[PBEsol] Cd3In (Pm-3m): cell volume per atom = 22.0 Å³ per atom
[WC] Co2Pt3Pd2 (C2/m), spins ferromagnetic: magnetization M = 0.78 Bohr magnetons per atom
[r2SCAN] TiCoRhSi (Cmmm), +1% equibiaxial strain in (001): cell volume per atom = 12.8 Å³ per atom
[PBEsol] distorted-rutile NbO₂ (I4₁/a): Hill shear modulus = 84.64 GPa, Young's modulus (Voigt–Reuss–Hill average) = 226.2 GPa, elastic stiffness c11 = 372.5 GPa, elastic stiffness c12 = 112.1 GPa, elastic stiffness c13 = 181.8 GPa [lab value: shear modulus 97.19 GPa (tetragonal, 296 K, Hill average from single-crystal constants, ultrasonic pulse), C11 433 GPa (295 K, ultrasonic velocities), C12 93 GPa (low-temperature phase (distorted rutile), at low temperature), C13 171 GPa (low-temperature phase (distorted rutile), single crystal, low temperature)]